## CoFe in R-3m, started as CuPt type
DFT-PBE results
DOS near E$_F$ (about ±0.2 eV): 1.090 states/eV per atom
mean carrier speed at the Fermi energy: 2.888 10⁵ m/s
spin polarization near E$_F$: -63.95 %
maximum spin magnetic moment on a single atom: 2.488 μ_B
energy relative to the R-3m phase: -7.58 meV/atom
expt.: Fe0.5Co0.5 (alloy): ordered moment = 2.9 μB (for Fe, neutron diffraction)

## orthorhombic TiSi in Cmmm, +2.4% biaxial strain parallel to (100)
DFT-PBE results
V/N: 15.1 Å³ per atom

## Nb4AlTe8 in F-43m
DFT-PBE results
remark: doubtful
DOS near E$_F$ (about ±0.4 eV): 0.557 states/eV per atom

## In5BN6 in P31m
DFT-PBEsol results
formation energy per atom: -0.06 eV atom⁻¹

## tetragonal Mn$_4$AuZn$_3$ in P4/mmm, uniaxially strained by -1% along [100]
LDA (VWN) results
DOS near E$_F$ (about ±0.2 eV): 0.733 states/eV per atom
spin polarization near E$_F$: -34.18 %
maximum spin magnetic moment on a single atom: 3.490 μ_B

## hexagonal NaMgP in P6$_3$mc
PBE+D3(BJ) results
remark: doubtful: it includes the strain energy of another functional's geometry
formation energy per atom: -0.46 eV atom⁻¹

## orthorhombic NbRu$_3$O$_8$ in Cmmm, -2% biaxial strain parallel to (100)
GFN1-xTB (tight binding) results
strain energy E$_s$: 9.589 meV/atom
average in-plane normal stress (+ tensile, − compressive): -6.586 GPa

## orthorhombic GeSiO$_4$ in Cmmm
DFT-PBEsol results
calculated bandgap energy: 2.65 eV

## orthorhombic BaSrTi$_2$O$_6$ in Amm2
DFT-PBE results
remark: doubtful
directionally averaged hole effective mass (harmonic mean): 1.178 mₑ

## monoclinic RuIr$_5$ in C2/m, uniaxially strained by -3.6% along [001]
rSCAN results
DOS near E$_F$ (about ±0.2 eV): 0.807 states/eV per atom

## monoclinic NiPS$_3$ in C2/m, (001) in-plane biaxial strain of +3%, no out-of-plane cell relaxation
PBE+D3(BJ) results
maximum spin magnetic moment on a single atom: 1.118 μ_B
strain energy E$_s$: 16.89 meV/atom
average in-plane normal stress (+ tensile, − compressive): 5.014 GPa
expt.: unstrained NiPS3 (monoclinic layered honeycomb, C2/m): ordered moment = 1.05 μB (for Ni, quoted from earlier experiment)

## monoclinic Cd$_6$Se$_5$Te in Cm, +0.75% biaxial strain parallel to (010)
DFT-PBEsol results
remark: doubtful: the gap is so narrow that the bands may be inverted
directionally averaged hole effective mass (harmonic mean): 0.125 mₑ